Computed values

WO3 in Pm-3m, +1% biaxial strain in the (001) plane | DFT-PBE (remark: without LO-TO splitting) | highest-frequency Γ mode without LO–TO splitting 557 cm⁻¹
Ge1 Si4 Sn1 in P3m1, no. 156 | DFT-r2SCAN | formation energy from the elements 0.11 eV atom⁻¹
Cu5 Pt1 in C2/m, no. 12 | SevenNet-0 (machine-learned potential) | mean atomic volume 12.6 A^3/atom
ordered Sc₀.₇₅In₀.₂₅N in C2/m, no. 12, C2/m-type order, 46% pairs of dissimilar atoms | DFT-PBEsol | theoretical Eg 0.62 eV
CuO (cupric oxide) in P4₂/mmc, no. 131, -1.5% [001] uniaxial strain | DFT-PBE | mean atomic volume 11.2 A^3/atom; vs expt.: unstrained CuO (C2/c): volume 9.85 Å³/atom (diffraction)
Fe2 Ni9 Pt1 in P4/mmm, no. 123 | MACE-MPA-0 (machine-learned potential) | shear modulus (VRH average) 97.31 GPa | Hill Young's modulus EH 253.2 GPa | elastic tensor component C11 293.1 GPa | elastic tensor component C12 172.3 GPa | elastic tensor component C13 168.7 GPa | elastic tensor component C33 303.7 GPa
Lu2CoIn3 in P63/mmc, spins ferromagnetic | DFT-PBEsol | lattice constant a 5.748 Å | c-axis length 8.647 Å | ρ_calc 10.11 g/cm3 | average nearest-neighbour interatomic distance 2.852 Å
ordered In₀.₅Ga₀.₅S, sheet, +3% in-plane uniaxial strain perpendicular to the shortest lattice vector | PBE0@PBE | theoretical Eg 3.28 eV